Calculated properties

According to r2SCAN+D3(BJ), Zr3PtS4Se2Te2 (P1) has a formation enthalpy of -1.27 eV/atom.
At the HSE06+D3(BJ) level, Ge2S2Se4Sn (P3m1) shows a me* of 0.34 m0.
At the HISS level, Ta5V (Cmmm) (remark: without LO-TO splitting) shows a highest Γ-point phonon frequency of 250 cm^-1.
At the PET-OMat-S (machine-learned potential) level, CaIrSn (P4/nmm) (-1.5% biaxial strain in the (001) plane) (remark: without LO-TO splitting) shows a highest Γ-point phonon frequency of 209 cm^-1.
According to PBEsol+D3(BJ), Al2As5In4N (Pm) has a calculated VBM–CBM gap of 0.00 eV.
According to PET-OMat-S (machine-learned potential), AlPd2Ta (P4/mmm) ((001) biaxial strain, ε∥ = +2%, ε⊥ = 0) (remark: without LO-TO splitting) has a highest Γ-point phonon frequency of 257 cm^-1.
At the PET-OMat-S (machine-learned potential) level, Mg2Sc2Au4B (I4/mmm) shows an atomic volume of 18.1 A^3/atom.
According to r2SCAN+D4, F2InLuO2 (Pc) has a me* of 0.38 m0.
At the r2SCAN level, CGa3N3Si (Pm) shows an atomic volume of 11.0 A^3/atom.
At the optB88-vdW level, ordered Mg0.2Zn0.8O (I4/mmm) ((100) biaxial strain, ε = -0.75%) shows a calculated lowest direct band-gap energy E_dir of 2.584 eV. Experimentally, Mg0.2Zn0.8O (alloy, Fm-3m) has a smallest direct gap of 4.73 eV (film, abstract says band gap).
According to PET-MAD-S 1.6 (machine-learned potential), HgF2 (Pnma) has a frequency of the lowest Γ-point optical mode (negative values denote imaginary frequencies) of 40.66 cm^-1.
According to PBEsol, ordered Sn0.25Si0.75 (Cm) ((001) biaxial strain, ε∥ = +3%, ε⊥ = 0) has a ΔE vs. the undeformed cell of 22.21 meV/atom and an average in-plane stress (tensile positive) of 4.790 GPa.